Calculated properties

[EV93] Li2YScSe2S2 [P2/m]: electron effective mass = 0.59 m_e
[DFT (r2SCAN)] Mg2Pd [I4/mmm], on the lattice of Ti2Pd: computed band gap = 0.00 eV
[OFR2] ZnCdSrSi2 [No. 119]: volume = 20.4 Å³/atom
[MACE-MPA-0 (machine-learned potential)] L12 NiPt3: volume = 14.6 Å³/atom
[PET-MAD-S 1.6 (machine-learned potential)] SrCs2F4 [No. 139], pressure: 2 GPa: lowest optical phonon at the zone centre (negative if imaginary) = 44.05 cm⁻¹
[r²SCAN+D3(BJ)] ordered ZrS0.5Se0.5Te [No. 156] (remark: without LO-TO splitting): highest zone-center phonon = 307 cm-1
[PET-OMat-S (machine-learned potential)] BeCd4Se2Te3 [No. 44]: volume = 30.8 Å³/atom
[AK13] K2Na2SSe [P4mm] (remark: doubtful): hole mass (harmonic mean over directions) = 2.413 m_e
[r²SCAN+D3(BJ)-ATM] RbIF6 [No. 166]: hole mass (harmonic mean over directions) = 3.430 m_e
[DFT-PBEsol] rhombohedral lanthanum aluminium oxide, -3% biaxial strain parallel to (0001): static dielectric constant = 25.9 [measured: unstrained LaAlO3 (rhombohedral perovskite, R-3c): static permittivity 23 (298 K)]
[r²SCAN-L] cotunnite-type plumbous bromide, pressure: 4 GPa: computed smallest direct gap = 3.504 eV [measured: PbBr2 (Pnma) at ambient pressure: optical gap 3.93 eV (8 K, two-photon excitation spectroscopy)]
[DFT (r2SCAN)] HfMoGe [Pnma], +0.5% biaxial strain in the (010) plane: volume = 17.1 Å³/atom
[WC] Al4P3N [No. 215]: bulk modulus = 104 GPa
[DFT (LDA)] NbVPt2 [P4/mmm]: density of states within about 0.2 eV of the Fermi level = 0.634 states/eV per atom, mean Fermi velocity = 5.027 10⁵ m/s
[DFT (LDA)] AgK2Rb3Sb2 [No. 166]: volume = 35.5 Å³/atom
[DFT (r2SCAN)] CuAu-type CGSe: volume = 21.8 Å³/atom [measured: CuGaSe2 (I-42d): volume 21.76 Å³/atom (293 K, diffraction)]
[DFT (LDA)] CuRh2Ge [No. 123]: computed band gap = 0.00 eV
[rev-vdW-DF2] SnAuPd4 [No. 12], under uniaxial strain of +1.5% in the [001] direction: volume = 16.2 Å³/atom
[DFT-PBEsol] trirutile-type magnesium ditantalate, -3% biaxial strain parallel to (001): volume = 10.9 Å³/atom [measured: unstrained MgTa2O6 (P42/mnm): volume 11.38 Å³/atom (diffraction)]
[hybrid DFT (HSE06)] GaPdO2 [No. 194] (remark: doubtful: it includes the strain energy of another functional's geometry): formation energy = -1.36 eV/atom
[PET-OMat-S (machine-learned potential)] SrMgAu2Si2 [P-3m1]: bulk modulus = 70 GPa
[DFT-PBEsol] PtNb5 [No. 65] (remark: without LO-TO splitting): highest zone-center phonon = 245 cm-1
[hybrid DFT (HSE06)] CuPt-ordered In0.5Al0.5P [No. 160], pressure: 1.5 GPa: computed band gap = 2.02 eV [measured: In0.5Al0.5P (alloy, F-43m): smallest direct gap 2.69 eV (film, 5 K)]
[hybrid DFT (HSE06)] ordered AgSn0.5Ge0.5Br3 [No. 146], under uniaxial strain of -4.5% in the [0001] direction: lowest optical phonon at the zone centre (negative if imaginary) = 25.30 cm⁻¹
[PET-OMat-S (machine-learned potential)] ordered InP0.75Sb0.25 [No. 160]: bulk modulus = 50 GPa
[PET-OMat-S (machine-learned potential)] Cr2Ba3S6 [No. 139]: lowest optical phonon at the zone centre (negative if imaginary) = 40.02 cm⁻¹
[hybrid DFT (HSE06)] ZrIr2Cu [P4/mmm]: density of states within about 0.2 eV of the Fermi level = 0.595 states/eV per atom, mean Fermi velocity = 4.285 10⁵ m/s, shear modulus (Hill average) = 107.7 GPa, Young's modulus (Hill average) = 280.1 GPa, elastic constant C11 = 344.2 GPa, elastic constant C12 = 165.6 GPa
[DFT (r2SCAN)] Rh2O3(II)-type gallium sesquioxide, +1% biaxial strain parallel to (010) (remark: without LO-TO splitting): highest zone-center phonon = 718 cm-1 [measured: unstrained Ga2O3 (β, C2/m): highest zone-centre phonon 763 cm⁻¹ (298 K, Ag(10), highest Raman-active mode)]
[optB88-vdW] NiSi2 [Fm-3m], +3% uniaxial strain along [110], other dimensions held: computed band gap = 0.00 eV
[DFT (r2SCAN)] Au2AsPO8 [No. 5] (remark: doubtful: two programs disagree under PBEsol): computed smallest direct gap = 2.326 eV
[DFT-PBEsol] scheelite zirconium orthogermanate: lattice constant a = 4.869 Å, lattice constant c = 10.54 Å, density = 6.061 g/cm³, mean distance to the nearest neighbour = 1.840 Å, mean distance from Ge to its 4 nearest neighbours = 1.780 Å [measured: a = 4.871, c = 10.57 Å (scheelite)]
[DFT-PBEsol] wurtzite zinc telluride [No. 186], under uniaxial strain of +3% in the [0001] direction: energy relative to the unstrained cell = 6.064 meV/atom, uniaxial stress, positive in tension = 2.568 GPa